DFT results

Formula  Space group  System  Functional  Remark  Highest zone-center phonon [cm⁻¹]  measured
AuH2I4Rb  No. 23  -  vdW-DF3-opt2  without LO-TO splitting  699  -
PdTa  No. 51  -  MACE-MPA-0 (machine-learned potential)  without LO-TO splitting  164  -
ScCoPdIn  F-43m  -  r2SCAN meta-GGA  without LO-TO splitting  236  -
stannite CuZn2InS4  I-42m  +0.8% uniaxial strain along [110]  GGA-PBEsol  without LO-TO splitting  333  -
Ni2SnTa2  No. 65  -  HISS  without LO-TO splitting  304  -
TaTi4VC3  P3m1  -  GGA-PBEsol  without LO-TO splitting  664  -
L12 CuPd3  -  -  MACE-MPA-0 (machine-learned potential)  without LO-TO splitting  210  -
orthorhombic lanthanum gallium oxide  -  +0.75% biaxial strain in the (001) plane  GGA-PBEsol  without LO-TO splitting  670  -
infinite-layer LaNiO2  -  -1.6% biaxial strain in the (001) plane  GGA-PBEsol  without LO-TO splitting  607  -
AgSeO3  P21/m  on the lattice of AgTeO3  r2SCAN meta-GGA  without LO-TO splitting  822  -
Ga4SSe3  No. 186  +2.4% biaxial strain in the (0001) plane  HSE06+D3(BJ)  without LO-TO splitting  329  unstrained Ga4SSe3 (alloy, P-6m2): highest zone-centre phonon = 324.9 cm⁻¹ (300 K, Raman scattering)
B2Cs2O6Zr  No. 166  -  MACE-MPA-0 (machine-learned potential)  without LO-TO splitting  1128  -